Simulation summary

According to M06-SX, chalcopyrite CdGeP2 (I-42d) (+1.5% biaxial strain in the (001) plane) has a computed smallest direct gap of 1.691 eV. When unstrained CdGeP2 (I-42d) is measured, the band gap is 1.8 eV. According to r2SCAN meta-GGA, Cs2HfBr5I (I4mm) (remark: doubtful) has a mean electron effective mass of 1.51 m_e. At the DFT (PBEsol) level, Sc₂GeN (P6₃/mmc) shows a volume of 15 Å³/atom. According to DFT (PBEsol), AsTe₂ (C2/m) has a volume of 27 Å³/atom. According to evGW0@PBEsol, HfGeN2O (Cc) (-1% biaxial strain in the (001) plane) has a computed band gap of 5.0 eV. According to PBEsol+U, delafossite ScCuO₂ (R3̄m) (+4.5% biaxial strain in (0001), no Poisson relaxation) (remark: doubtful) has a hole mass (harmonic mean over directions) of 2.106 m_e. At the DFT (PBEsol) level, Mn5Au7 (C2/m) shows a density of states within about 0.4 eV of the Fermi level of 0.614 states/eV per atom, a spin polarisation near the Fermi level of -50.40 % and a largest spin moment on one atom of 3.816 μB. At the SevenNet-0 (machine-learned potential) level, Nb₆V₇ (R3̄m) shows a volume of 16 Å³/atom. At the DFT (PBEsol) level, MnCo4Al5 (P4/mmm) shows a formation energy of -0.6 eV/atom. At the r2SCAN meta-GGA level, Hf₄AlC₂Te (P6̄m2) shows a volume of 17 Å³/atom. According to r²SCANh, ZnPbO₃ (R32) (R32-ordered, unlike-pair fraction 57%) (remark: doubtful: it includes the strain energy of another functional's geometry) has an energy relative to the R3c order of 11.25 meV/atom. At the DFT-LDA level, BaSrPbRuO₆ (F4̄3m) (remark: not the ground state) shows a volume of 14 Å³/atom.